Computed values

CdO₁₀V₄ (Amm2, #38), +1.5% uniaxial strain along [001] | DFT (r2SCAN) | magnetic moment 0.13 μ_B/atom
Re₄SiV₃ (Pmmm, #47) | DFT (r2SCAN) | unit-cell edge length a 3.026 Å | lattice parameter b 4.235 Å | unit-cell parameter c 8.503 Å | calculated density 14.11 g cm⁻³ | average distance from each atom to its closest neighbor 2.597 Å
C₁₂H₆Se₆ (C2/c, #15), at 6 GPa | r2SCAN+D4 | volume 11.9 Å3/atom; vs lab value: C12H6Se6 (C2/c) at ambient pressure: volume = 16.01 Å³/atom (295 K, diffraction)
Co₄Ir₂TaV₃ (Pmc2₁, #26) | BEEF-vdW (remark: doubtful: it includes the strain energy of another functional's geometry) | ΔE vs. Amm2 order -13.02 meV/atom
CoO₆WY₂ (R3̄, #148), spins ferromagnetic | hybrid DFT (HSE06) | maximum atom-resolved spin moment 2.028 μ_B
NbSn₂ (Fddd, #70) | DFT (r2SCAN) | volume 22.5 Å3/atom; vs lab value: volume = 22.19 Å³/atom (diffraction)
AsIn₈P₃Sb₄ (C2, #5) | DFT (r2SCAN) | harmonic mean of the directional hole effective masses 0.062 m0
stannite Cu2HgGeS4 (I-42m), -1% biaxial strain in the (100) plane | hybrid DFT (HSE06) | unit-cell parameter c 10.49 Å | calculated density 5.481 g cm⁻³ | average distance from each atom to its closest neighbor 2.298 Å | minimum first-shell coordination distance d_min of Hg 2.558 Å | maximum first-shell bond length around mercury 2.558 Å | strain along the (100) plane normal 1.219 %; vs lab value: unstrained Cu2HgGeS4 (I-42m): a = 5.487, c = 10.542 Å (diffraction); unstrained Cu2HgGeS4 (low-temperature tetragonal, I-42m): density = 5.5339 g/cm³ (calculated from X-ray cell)
HfMn2Ni9 (P4/mmm), -1.5% uniaxial strain along [100] | DFT-PBEsol | theoretical band gap 0.00 eV
Ag4CuIn3 (P3m1) | DFT-PBEsol | electronic density of states near the Fermi level (within about 0.2 eV) 0.272 states/eV per atom
MoSe₆V₂ (P6̄m2, #187) | r2SCAN+rVV10 | formation energy from the elements -0.81 eV per atom
CdO₃Sn (Pnma, #62) | DFT-PBEsol | formation energy from the elements -1.51 eV per atom
CuF₆InRb (P3̄1m, #162) | SevenNet-0 (machine-learned potential) | formation energy from the elements -2.17 eV per atom
Fe₃PW₂ (P6₃/mmc, #194) | GAM | magnetic moment 1.11 μ_B/atom
CdPbRb₂Te₄ (I4̄2m, #121), on the lattice of Rb2CdGeTe4 | DFT-PBEsol (remark: doubtful: the smearing may have much effect on the result) | GH 7.06 GPa | VRH-averaged elastic modulus E 19.03 GPa | single-crystal elastic constant C44 3.29 GPa
Al₄CoCuNi₂ (P4mm, #99) | DFT-PBEsol | transverse elastic wave velocity in the polycrystal 3.579 km/s | elastic Debye temperature θD 521.2 K